Task: estimate the HSEsol result for Hf2Au in I4/mmm.
Answer: formation energy -0.46 eV per atom

Task: estimate the PBE+D3 result for HoMnO3 in P63cm (remark: 4f moments left out).
Answer: spin moment of Mn 3.03 μB
Experimentally, it has an ordered moment of 3.5 μB (hexagonal YMnO3 type, for Mn, neutron diffraction).

Q: What does MS2 give for cubic YbAl$_2$ (ytterbium dialuminide) in No. 227?
A: The volume is 19.7 Å³ per atom.

Q: What does r2SCAN+D3 give for C15 cerium dialuminide?
A: The net magnetic moment is 0.35 μB per atom.

Task: estimate the PBEsol result for 1T-nickel ditelluride in No. 164.
Answer: spin moment of Ni 0.00 μB

Q: What does BLYP give for chalcopyrite zinc silicon phosphide?
A: The lattice constant a is 5.503 Å and the lattice constant c is 10.705 Å.
In experiments on ZnSiP2 (I-42d), a = 5.4, c = 10.44 Å.

Task: estimate the revPBE, Reuss's bound, as under hydrostatic pressure result for CsMnBr3 in P63/mmc.
Answer: bulk modulus 8 GPa

Task: estimate the HSEsol result for PbSiO3 in P2/c.
Answer: lattice constant a 11.194 Å, lattice constant b 7.014 Å, lattice constant c 12.943 Å and cell angle β 119.80 degrees
Experiment gives it a = 11.195, b = 7.037 Å (single crystal, single-crystal X-ray diffraction, on the paper's own axes).